DFT results

Compound; Space group; System; Theory; Remark; Result; expt.
cubic WO3; -; -2.4% uniaxial strain along [111]; r2SCAN; -; calculated band gap 0.9 eV; unstrained WO3 (monoclinic, P21/c): band gap 2.79 eV (powder, sheet-like crystals with predominant {002} facets)
MgGe2HfO5; P3m1; -; optB88-vdW; doubtful: it includes the strain energy of another functional's geometry; formation energy -2.2 eV per atom; -
MgZnTe2; P-4m2, No. 115; -; PBEsol; -; volume 31 Å³ per atom; -
trigonal Te; P3121, No. 152; +4.5% shear strain between [1-100] and [0001]; optB88-vdW; -; lowest optical phonon at the zone centre (negative if imaginary) 76.40 cm⁻¹; -
Ga4PAs3; Amm2; -3% biaxial strain in the (001) plane; PBE0@PBE; -; calculated smallest direct gap 2.387 eV; Ga4PAs3 (alloy, F-43m): band gap 1.72 eV (film, photoluminescence)
wurtzite CdTe; P63mc, No. 186; -; PBE; -; "elastic constant C33 63.47 GPa; elastic constant C44 11.32 GPa; Poisson's ratio (Hill average) 0.333; longitudinal speed of sound in a polycrystal 3.104 km/s; transverse speed of sound in a polycrystal 1.553 km/s; elastic Debye temperature 157.2 K"; "CdTe (F-43m): Debye temperature 162 K; CdTe (zincblende, F-43m): Poisson's ratio 0.41, longitudinal speed of sound 3.4 km/s (300 K), transverse speed of sound 1.7 km/s (300 K)"
CaHfAg2Sn4; P4/mmm, No. 123; -; PET-OMat-S (machine-learned potential); -; volume 23 Å³ per atom; -
3C-SiC; F-43m; +3.6% uniaxial strain along [110]; PBEsol; -; volume 11 Å³ per atom; unstrained SiC (F-43m): volume 10.35 Å³/atom (diffraction)